Calculated properties

We ran SevenNet-0+D3(BJ) (machine-learned potential) on 6H-ZnSe (space group P63mc) (started as P63mc) and found that its elastic constant C44 is 19.44 GPa, its energy relative to the wurtzite structure is -2.67 meV/atom, its Poisson's ratio (Hill average) is 0.345, its longitudinal speed of sound in a polycrystal is 4.243 km/s, its transverse speed of sound in a polycrystal is 2.065 km/s and its elastic Debye temperature is 243.8 K. Experimentally, ZnSe (F-43m) has a longitudinal speed of sound of 4.27 km/s (298 K) and a transverse speed of sound of 2.46 km/s. Experimentally, ZnSe (cubic, F-43m) has a Debye temperature of 270 K (single crystal). Experimentally, ZnSe (sphalerite, F-43m) has a Poisson's ratio of 0.28 (CVD material).

When V2HfWO8 (space group Cmmm) (ferromagnetic) is calculated with DFT (LDA), the volume is 10.6 Å³ per atom.

When MnCaF2I2 (space group R-3m) is calculated with PET-OMat-S (machine-learned potential), the lowest optical phonon at the zone centre (negative if imaginary) is -91.94 cm⁻¹.

When ScLuO2Br2 (space group P4mm) is calculated with revPBE (remark: doubtful), the hole mass (harmonic mean over directions) is 0.818 m_e.

When 2H-copper gallium oxide is calculated with vdW-DF2, the calculated smallest direct gap is 1.097 eV. Experimentally, CuGaO2 (Pna21) has an optical gap of 1.47 eV (at an unstated temperature, by diffuse reflectance, on a powder).

When Mo6NiTe8 (space group R-3) is calculated with DFT (LDA), the density of states within about 0.4 eV of the Fermi level is 0.674 states/eV per atom.

When NiTi2CN2 (space group P3m1) is calculated with DFT-PBEsol, the formation energy is -0.87 eV per atom.

We ran DFT-PBEsol on CoIrMn2Ge2 (space group P-6m2) and found that its lattice constant a is 4.148 Å, its lattice constant c is 5.170 Å, its density is 10.91 g/cm³, its mean distance to the nearest neighbour is 2.426 Å, its shortest distance from Mn to its first shell of neighbours is 2.488 Å and its longest distance from Mn to its first shell of neighbours is 2.745 Å.

When NdAlGe (space group I41md) is calculated with MS2, the magnetic moment is 1.10 μB per atom. Measurements on NdAlGe (I41md) find a saturation moment per atom of 0.9367 μB (tetragonal LaPtSi type, 1.8 K, high-field magnetisation).

We ran DFT-PBEsol on lithium thiogallate (space group Cm) and found that its energy relative to the Pmn21 order is 29.45 meV/atom.

We ran DFT-PBEsol on TaZrSi4 (space group C2/m) and found that its density of states within about 0.4 eV of the Fermi level is 0.394 states/eV per atom.

When yttrium orthoaluminate (space group R-3c) (biaxial ε_∥ = +2%, (0001) plane) is calculated with DFT-PBE, the energy relative to the unstrained cell is 11.81 meV/atom and the mean in-plane stress, positive in tension is 8.896 GPa.

When In6P5As (space group Pm) (biaxial ε_∥ = +2%, (001) plane) is calculated with DFT-PBEsol, the energy relative to the unstrained cell is 8.289 meV/atom and the mean in-plane stress, positive in tension is 2.496 GPa.

When a two-dimensional crystal of Mo3S4Se2 (ε_biax = -0.5% in plane) is calculated with HSE06@PBE (remark: doubtful), the electron affinity is 3.75 eV.

We ran r2SCAN+rVV10 on Mo3WO12 (space group Pm) (biaxial ε_∥ = -2.4%, (001) plane) and found that its calculated smallest direct gap is 2.252 eV.

We ran DFT-PBEsol on hexagonal vanadium diboride (external pressure of 16 GPa) and found that its volume is 7.3 Å³ per atom. Experimentally, VB2 (P6/mmm) at ambient pressure has a volume of 7.93 Å³/atom (295 K, diffraction).

When gold (space group Fm-3m) (external pressure of 16 GPa) is calculated with DFT-PBEsol, the volume is 15.8 Å³ per atom. Experimentally, Au (Fm-3m) at ambient pressure has a volume of 16.88 Å³/atom (293 K, diffraction).

We ran DFT-PBE on NbTaAg2O6 (space group R3) (biaxial ε_∥ = +1%, (0001) plane) and found that its lattice constant a is 5.625 Å, its lattice constant c is 13.85 Å, its density is 7.687 g/cm³, its mean distance to the nearest neighbour is 2.040 Å, its shortest distance from Nb to its first shell of neighbours is 1.923 Å and its longest distance from Nb to its first shell of neighbours is 2.121 Å.

We ran DFT-PBE on Sn2CuAu (space group P-3m1) and found that its lattice constant a is 4.309 Å, its lattice constant c is 5.335 Å, its density is 9.635 g/cm³ and its mean distance to the nearest neighbour is 2.719 Å. Measurements on it find a = 4.26, c = 5.269 Å (single crystal, X-ray diffraction).

When NbTiSr2O6 (space group P4/mmm) is calculated with DFT-PBE, the formation energy is -3.03 eV per atom.

When GeSSe (space group P3m1) is calculated with DFT (LDA) (remark: without LO-TO splitting), the highest zone-center phonon is 352 cm⁻¹.

We ran PET-OMat-S (machine-learned potential) on GaInTe2 (space group R-3m) and found that its formation energy is -0.25 eV per atom.

We ran rVV10 on GeSb2S4 (space group R3m) and found that its lattice constant a is 3.926 Å, its lattice constant c is 38.15 Å, its density is 4.347 g/cm³, its mean distance to the nearest neighbour is 2.690 Å, its shortest distance from Ge to its first shell of neighbours is 2.557 Å and its longest distance from Ge to its first shell of neighbours is 2.557 Å.

When tin(IV) bromide (space group P21/c) (sheared by +0.75% between the [010] and [001] axes) is calculated with rev-vdW-DF2 (remark: doubtful), the hole mass (harmonic mean over directions) is 1.251 m_e.

We ran DFT-PBEsol on AlIn5P6 (space group P-4m2) and found that its transverse speed of sound in a polycrystal is 2.769 km/s and its elastic Debye temperature is 316.7 K.

We ran DFT-PBE on Zn3MgO4 (space group R3m) (biaxial ε_∥ = -0.5%, (10-10) plane) and found that its hole mass (harmonic mean over directions) is 0.583 m_e, its energy relative to the unstrained cell is 0.418 meV/atom and its mean in-plane stress, positive in tension is -0.936 GPa.

We ran DFT-PBE on D022 Ni3V (space group I4/mmm) (external pressure of 16 GPa) and found that its volume is 10.5 Å³ per atom. Measurements on Ni3V (I4/mmm) at ambient pressure find a volume of 11.31 Å³/atom (diffraction).

When InYSi2O7 (space group C2) is calculated with SevenNet-l3i5 (machine-learned potential), the lowest optical phonon at the zone centre (negative if imaginary) is 102.6 cm⁻¹.

When B2 YAu (space group Pm-3m) is calculated with DFT-PBEsol, the bulk modulus is 96 GPa.

We ran DFT-r2SCAN on Hg3Fe3MgO8 (space group C2/m) and found that its magnetic moment is 0.31 μB per atom.

When ZrHfS2Se2 (space group Pm) is calculated with r2SCAN+rVV10 (remark: without LO-TO splitting), the highest zone-center phonon is 310 cm⁻¹.

We ran r2SCAN+D3(BJ) on Sb4Se3Te3 (space group P-1) (biaxial ε_∥ = -1%, (001) plane) and found that its lattice constant a is 4.114 Å, its lattice constant b is 7.053 Å, its lattice constant c is 10.40 Å, its density is 6.206 g/cm³, its mean distance to the nearest neighbour is 2.856 Å and its shortest distance from Se to its first shell of neighbours is 2.742 Å.